Computed values

r2SCAN predicts that bismuth pyrotitanate (#145) has a magnetic moment per atom of 0.00 Bohr magnetons per atom.
Boltzmann equation in r2SCAN+U gives CsCuO (#139) (temperature: 300) a r2SCAN+U BTE lattice thermal conductivity κ_lat at room temperature, averaged over x, y and z of 1.21 W/m-K, a minimum over directions of the lattice thermal conductivity κ_l at room temperature from Boltzmann transport using r2SCAN with a Hubbard U correction of 1.16 W/m-K, a ratio of κ_ph along the most conductive direction to that along the least conductive (300 K, Boltzmann equation, r²SCAN+U) of 1.14, a mean fractional phonon linewidth ⟨Γ/ω⟩ at room temperature from r²SCAN+U of 4.4 % and a relative coherence contribution to the lattice thermal conductivity at room temperature (r2SCAN+U) of 12 %.
HSE06 predicts that alpha-sodium disilicate has a theoretical min. direct gap of 6.45 eV.
at 0 K, r2SCAN predicts that O14Si4SrTa2 (#7) has a largest component of the clamped Pockels tensor of 29.87 pm/V, a maximum clamped EO figure of merit n³r/ε_r (ε_r in the field direction) of 11.24 pm/V and a clamped (n³r)_max of 174.5 pm/V.
r2SCAN+rVV10 gives NaCl-type yttrium monotelluride a formation energy per atom of -1.54 eV per atom.
r2SCAN+rVV10 predicts that the (001) surface of Ba3Ge (Cmcm) has a surface formation energy of 0.42 J m⁻².
PBEsol gives BaCu4Te2 (Cmmm) a volumetric mass density of 7.53 g/cm³, an energy relative to competing phases of 170 meV/atom and a N(E_F) of 0.23 per eV per atom.
r2SCAN+U predicts that KCuO2 (Cmcm) (temperature: 300) has a largest principal value of the r2SCAN+U BTE lattice thermal conductivity tensor at room temperature of 13.22 W/m-K, a directionally averaged isotopically pure lattice thermal conductivity κ_lat at room temperature from the Boltzmann transport equation with r²SCAN+U of 6.31 W/m-K, a four-phonon contribution to the total scattering rate of heat-carrying phonons at room temperature (BTE, r2SCAN+U) of 14.9 %, a phonon mean free path at 50% cumulative lattice thermal conductivity at room temperature (BTE, r2SCAN+U) of 8.2 nm, a κ_L along a at room temperature (BTE, r2SCAN+U) of 2.08 W/m-K and a r2SCAN+U phonon thermal conductivity in the b direction at room temperature from the Boltzmann transport equation of 3.38 W/m-K.
r2SCAN gives HoLaO5S2Ti2 (001) (#107) a surface formation energy of 0.32 J m⁻².
r2SCAN, for the best-conducting or the mean polarisation gives half-Heusler MnPtSn (#216) a ħω_p of the lowest plasmon (most conductive polarisation or polarisation average) of 1.98 eV.
r2SCAN predicts that IrRh3Sc4 (#229) has a formation energy per atom of -1.09 eV per atom.
isotropic Eliashberg theory in r2SCAN predicts that Mo2Tc (#131) has an isotropic Eliashberg T_c of 16.2 K.
r2SCAN with the gap of HSE06, with independent particles gives ordered TlScTe1.5Se0.5 (#166) a 365 nm k value of the film of 1.68 and a real part of the film's complex refractive index at 365 nm of 3.94.
r2SCAN+rVV10 gives neodymium metaphosphate (#20) a volume of 13.3 Å^3/atom. Measurements on it find a volume of 13.35 Å³/atom (diffraction).
r2SCAN gives Hg2In4Bi (P-1) a volumetric mass density of 9.29 g/cm³, a cohesive energy E_c of 1.81 eV per atom and a N(E_F) of 0.408 per eV per atom.
r2SCAN+rVV10 predicts that Ba4Bi2Pt (100) (#122) has an ionization energy of 3.16 eV.